In₂Te₅(II), nanosheet, 3 ML
functional: HSE06+D3(BJ)
calculated E_gap: 1.4 eV

cubic inverse perovskite Ca₃SiO
functional: HSE12s
calculated E_gap: 0.5 eV
lab value: Ca3SiO (Pnma): band gap = 0.87 eV (powder, diffuse reflectance)

Hf₃RuPd₂, (110)-oriented slab, about 9 Å thick, with copper in place of the outermost palladium
functional: r2SCAN meta-GGA
calculated E_gap: 0.0 eV

AgCuSb (space group P4/nmm), (100) surface, 12.5 Å film
functional: HSE06 hybrid DFT
calculated E_gap: 0.0 eV

tetragonal BaRuRhP₂ (space group I4̄m2)
functional: HSE06 hybrid DFT
calculated E_gap: 0.0 eV

monoclinic DyNbO₄ (space group C2/c)
functional: r2SCAN meta-GGA
calculated E_gap: 1.4 eV
lab value: band gap = 4.93 eV (monoclinic fergusonite, powder, UV-vis diffuse reflectance)

orthorhombic Ti₂NbVO₈ (space group Imm2), (100) surface, 9.8 Å thick layer
functional: HSE06 hybrid DFT
calculated E_gap: 0.0 eV

cubic Ta₃Al₂C (space group P4₁32)
functional: HSE06 hybrid DFT
calculated E_gap: 0.0 eV

HfSn2S4Se2 (space group C2/m), sheet, 2 layers
functional: HSE12s
calculated E_gap: 1.3 eV

rhombohedral InCrO₃ (space group R3̄), (0001) surface, 9.4 Å thick layer
functional: HSE06 hybrid DFT
calculated E_gap: 2.9 eV

LiPrGe (space group P-62m)
functional: HSE06 hybrid DFT
calculated E_gap: 0.2 eV

Ir₂Co, (110)-oriented slab, roughly 9 Å in thickness, a {100} face of the cubic parent, outermost cobalt substituted with rhodium
functional: MS-PBEl
calculated E_gap: 0.0 eV

Sc2SbSe (space group Pnma), (100) surface, 6.8 Å film
functional: HSE06 hybrid DFT
calculated E_gap: 0.0 eV

tetragonal Mn₃Co₄Ga (space group I4/mmm)
functional: HSE06 hybrid DFT
calculated E_gap: 0.0 eV

Al2MoO6 (space group P42/mnm)
functional: optB86b-vdW
calculated E_gap: 1.0 eV

rhombohedral Au₃In₃Sb (space group R3̄), (112̄0) surface, 8.3 Å thick layer
functional: HSEsol
calculated E_gap: 0.0 eV

Ru5Rh (space group R32), (10-10) surface, 6.7 Å film
functional: HISS
calculated E_gap: 0.0 eV

Cd2SnSe4 (space group I-4)
functional: HSE06 hybrid DFT
calculated E_gap: 1.7 eV

tetragonal PdAu₄Ag₄ (space group I4/mmm), (001) surface, 8.0 Å thick layer
functional: HSE06 hybrid DFT
calculated E_gap: 0.0 eV

orthorhombic CsHg₂InSe₄ (space group I222), (010) surface, 12.6 Å thick layer
functional: HSE06 hybrid DFT
calculated E_gap: 2.6 eV

tetragonal SnGeSi₅C (space group I4̄)
functional: DFT (PBEsol)
calculated E_gap: 0.4 eV

trigonal Au₅CuSn₆ (space group P3̄1m), (112̄0) surface, 7.4 Å thick layer
functional: HSE06 hybrid DFT
calculated E_gap: 0.0 eV

La3RhAl3Sn2 (space group P-62m), (10-10) surface, 12.9 Å film
functional: HSE06 hybrid DFT
calculated E_gap: 0.0 eV

monoclinic Ba₃Hf₃AsP₅ (space group Cm)
functional: r2SCAN meta-GGA
calculated E_gap: 0.0 eV

hexagonal Ba₂Ga₃Ge (space group P6/mmm)
functional: WC
calculated E_gap: 0.0 eV

Sc₂Co₃Al, (101̄0)-oriented slab, approximately 9 Å thick, indexed in the ordered unit cell, with Ni on the outermost Co sites
functional: HSE12s
calculated E_gap: 0.0 eV

tetragonal Hf₂RhAu₃ (space group P4mm), (110) surface, 9.8 Å thick layer
functional: r2SCAN meta-GGA
calculated E_gap: 0.0 eV

orthorhombic Ca₂CdPAs (space group Cmc2₁)
functional: HSE06 hybrid DFT
calculated E_gap: 1.8 eV

SrIr₄Ga₂Ge₄, (001)-oriented slab, approximately 9 Å thick, indexed in the ordered unit cell, with Si on the outermost Ge sites
functional: mBEEF
calculated E_gap: 0.0 eV

orthorhombic SrLa₅In₆ (space group Immm), (001) surface, 8.3 Å thick layer
functional: DFT (PBEsol)
calculated E_gap: 0.0 eV

rhombohedral Ca₂NH (space group R3̄m), (112̄0) surface, 14.1 Å thick layer
functional: HISS
calculated E_gap: 2.2 eV

rhombohedral KBS₂ (space group R3̄c)
functional: HSE06 hybrid DFT
calculated E_gap: 3.8 eV